Computed values

WC gives Mn2Fe2HfZrSi4 (space group C222, no. 21) a magnetization M of 0.78 μ_B/atom.

DFT-HSE06 gives CoRhFeGa (space group Pmmm, no. 47) a magnetization M of 1.28 μ_B/atom.

DFT-r2SCAN predicts that CsCl-type MnPd (+1% equibiaxial strain in (110)) (remark: not the ground state) has a magnetization M of 2.29 μ_B/atom.

DFT-HSE06 predicts that ScFe (space group Pm-3m, no. 221) has a magnetization M of 0.83 μ_B/atom.

DFT-HSE06 gives CoPt4Ni (space group P4/mmm, no. 123) a magnetization M of 0.74 μ_B/atom.

DFT-r2SCAN predicts that FePdNi (space group I4mm, no. 107) has a magnetization M of 1.37 μ_B/atom.

rev-vdW-DF2+SOC gives inverse Heusler Mn2FeGa (space group F-43m, no. 216) (remark: doubtful) a magnetization M of 0.27 μ_B/atom. In experiments on Mn2FeGa (tetragonal Heusler (D0_22-type), I4/mmm), the saturation moment per atom is 0.1775 μB (5 K, magnetometry).

mBEEF gives Zr2VWCo2Si4 (space group C222) a magnetization M of 0.48 μ_B/atom.

vdW-DF2 predicts that YMn2Zn (space group R3m, no. 160) has a magnetization M of 0.00 μ_B/atom.

DFT-PBEsol predicts that CuNi2Co3 (space group P4/mmm, no. 123) has a magnetization M of 1.04 μ_B/atom.

DFT (LDA) predicts that HfNi3 (space group Pm-3m, no. 221) (in the unit cell of HfIr3) has a magnetization M of 0.00 μ_B/atom.

rVV10 predicts that V2MoS5Te (space group P3m1, no. 156) has a magnetization M of 0.18 μ_B/atom.